BeZnS2 (space group Pmc21) by DFT (PBEsol) → computed band gap 3.12 eV
trigonal W₅Mo intermetallic (space group P3̄m1), constrained to the Ta₅Mo lattice by HSE06 hybrid DFT → computed band gap 0.00 eV
orthorhombic magnesium mercury zinc telluride (Mg₂HgZnTe₄) (space group Pmm2), (100) biaxial strain, ε∥ = +1.6%, ε⊥ = 0 by HSE06 hybrid DFT → computed band gap 1.64 eV
2H-WTe2 (space group P63/mmc) by HSE06 hybrid DFT (remark: doubtful: the k-points may have missed a band edge, or a crossing of bands) → computed band gap 1.27 eV; vs expt.: WTe2 (1T' monolayer, Pmn21): band gap = 0.06 eV (monolayer, film, ARPES)
tetragonal lithium silver gallium selenide (LiAgGa₂Se₄) (space group I4̄2m), constrained to the LiAgGa₂S₄ lattice by HSE06 hybrid DFT → computed band gap 2.27 eV; vs expt.: unstrained Li0.5Ag0.5GaSe2 (alloy, I-42d): band gap = 2.2 eV
rhombohedral Nb₃W₂Mo₂ intermetallic (space group R3̄m) by r2SCAN+SOC → computed band gap 0.00 eV
Fe2Co2Al (space group R-3m) by r2SCAN+rVV10 → computed band gap 0.00 eV
Cu2ZrP2 (space group P-3m1) by vdW-DF3-opt1 → computed band gap 0.00 eV
TaMoInC (space group P-3m1) by DFT-LDA → computed band gap 0.00 eV
Cs2NaRhCl6 (space group P-3m1) by DFT (PBEsol) → computed band gap 1.78 eV
In2TiF6 (space group C2/m) by SCAN+rVV10 → computed band gap 1.65 eV
orthorhombic TaAl₂ intermetallic (space group Cmmm) by MN15-L → computed band gap 0.00 eV
TiMo3S6Te2 (space group P3m1), on the lattice of ZrMo3S6Te2 by DFT (PBEsol) → computed band gap 0.00 eV
monoclinic Rb₆Cl₂I₃Br (space group C2) by HSE06 hybrid DFT → computed band gap 4.91 eV
orthorhombic ordered Zr₀.₅Ti₁.₅Pd (space group Amm2) by DFT-LDA → computed band gap 0.00 eV
rhombohedral ordered InAs₀.₈Sb₀.₂ (space group R3m) by DFT-LDA → computed band gap 0.00 eV
monoclinic ordered As₂Se₁.₅Te₁.₅ (space group Cm) by HSE06+D3(BJ) → computed band gap 0.73 eV; vs expt.: As2Se1.5Te1.5 (alloy, amorphous): optical gap = 0.94 eV (optical absorption edge)
trigonal Ga₂AlNAs₂ (space group P3m1), constrained to the In₂AlNAs₂ lattice by DFT-LDA → computed band gap 0.00 eV
orthorhombic zirconium vanadium tungsten silicide (ZrVWSi₆) (space group Fmm2) by optB88-vdW → computed band gap 0.00 eV
orthorhombic potassium sodium titanium telluride (K₂Na₂TiTe₄) (space group C222) by r2SCAN meta-GGA → computed band gap 1.50 eV
wurtzite CdS (space group P6₃mc) by vdW-DF3-opt1 → computed band gap 0.99 eV; vs expt.: band gap = 2.53 eV (298 K)
hexagonal cesium actinium selenide (CsAcSe₂) (space group P6₃/mmc) by DD-r2SCANH → computed band gap 4.09 eV
CsLi2SeCl (space group I4mm) by DFT-LDA → computed band gap 3.12 eV
orthorhombic Ti₃MoIr₂ intermetallic (space group Cmmm), (001) biaxial strain, ε∥ = +1%, ε⊥ = 0 by HISS → computed band gap 0.00 eV